With PBE+U, we obtain for LiLuCrO4 (space group P4/nmm) an average volume per atom of 11.3 Å³ per atom.

Calculations on Ni4Al3Sn (space group Im-3m) with PBEsol yield an average volume per atom of 12.6 Å³ per atom.

With PET-MAD-S 1.6 (machine-learned potential), we obtain for Hf3Ti2NbN6 (space group Amm2) an average volume per atom of 10.9 Å³ per atom.

With r2SCAN, we obtain for orthorhombic indium monosulfide (input structure in space group 58, Pnnm) (remark: doubtful: it relaxed to a cell whose proportions differ from the given one's by over 8%) an average volume per atom of 24.8 Å³ per atom. Measurements on it find a volume of 23.29 Å³/atom (diffraction).

With PBE, we obtain for LaLuF6 (space group P2/m) ([010] axis strained uniaxially by +2.4%) an average volume per atom of 16.1 Å³ per atom.

With PBE+D3(BJ), we obtain for ordered Hf0.5Zr0.5Cl4 (space group P2) (ε_biax = +0.75% in the (001) plane) an average volume per atom of 27.8 Å³ per atom.

Calculations on AgAuPb4 (space group I422) with MACE-MPA-0 (machine-learned potential) yield an average volume per atom of 26.9 Å³ per atom.

Calculations on Pb4C3Ge (space group P3m1) with rev-vdW-DF2 yield an average volume per atom of 21.9 Å³ per atom.

Calculations on Mo6AgPt (space group Pm-3) with PBEsol yield an average volume per atom of 15.3 Å³ per atom.

Calculations on Sn2ZrTiO6 (space group P4mm) with SCAN yield an average volume per atom of 13.5 Å³ per atom.

With PBEsol, we obtain for La2MnAlO6 (space group P4/mmm) an average volume per atom of 11.0 Å³ per atom.

With PET-OMat-S (machine-learned potential), we obtain for Hf3WO8 (space group Amm2) an average volume per atom of 11.0 Å³ per atom.